Simulation summary

palladium (Pd) (R-3m), (0001) surface, 6.8-Å-thick slab by rVV10 → calculated E_gap 0.00 eV; vs measured: bulk Pd (phase not stated): band gap = 0 eV (a metal, no gap)
TaTe4 (C2/c), Rh substituting for Ta, 1 in 6 by PBEsol (remark: doubtful) → substitutional energy 1.90 eV
Ti5Ru4Al (P4/mmm), (110) surface, 6.5 Å film by HSEsol → near-Fermi-level density of states (DOS, window half-width ≈ 0.2 eV) 0.546 states/eV per atom
Nb4BSi(1 0 1) (P4/mcc), 3.8-Å-thick slab by PBEsol → E_surf 2.77 J/m^2
ZrTiSi4 (P-1), (010) surface, 5.0 Å film by WC → electron work function 4.00 eV
iridium(III) iodide (IrI3) (C2/m) by HSE06 → calculated E_gap 2.23 eV; vs measured: band gap = 1.49 eV (powder, 295 K, diffuse reflectance)
ordered InP0.25As0.25Sb0.5 (Amm2), S_{As}, 1-in-4 replacement by SG4 (remark: doubtful: it includes the strain energy of another functional's geometry) → substitutional energy -0.12 eV
Cs2Zn2STe2(1 1 0) (C2/m), 4.1-Å-thick slab by PET-OMat-S (machine-learned potential) → E_surf 0.11 J/m^2
NiAu2Zn2 (C2/m) by r2SCAN → V/N 14.6 Å³ per atom
Sc4SbTe3 (Cmmm), V_{Sc}^× (next to 1 Sb and 5 Te), calculated in a cell of 32 atoms by r2SCAN → avg. 1NN radial relaxation around the defect (+ outward, − inward) -0.026 Å, maximum host-atom displacement Δr_max 0.055 Å
LaScTiRuO6 (R3) by PBEsol+DMFT → maximum long-time d-shell magnetic moment in the paramagnetic phase 0.000 μ_B, largest instantaneous d-electron local moment 1.137 μ_B
V3B3C (Cmcm), (001) surface, 5.9 Å film by HSEsol (remark: doubtful: it includes the strain energy of another functional's geometry) → E_surf 3.99 J/m^2
Ta5W (Cmmm), V_{Ta}^× (next to 12 Ta and 2 W), calculated in a cell of 24 atoms by HSE06 → near-Fermi-level density of states (DOS, window half-width ≈ 0.4 eV) 0.861 states/eV per atom
Mo2VSe5Te (Cm) by rVV10 → V/N 22.1 Å³ per atom
Pd3Au4Cu (C2/m), (010) surface, 4.0 Å film by r2SCAN → near-Fermi-level density of states (DOS, window half-width ≈ 0.2 eV) 0.594 states/eV per atom
BiSb3Si6S18 (P3) by PBEsol (remark: doubtful) → hole effective mass (harmonic mean over directions) 1.501 m₀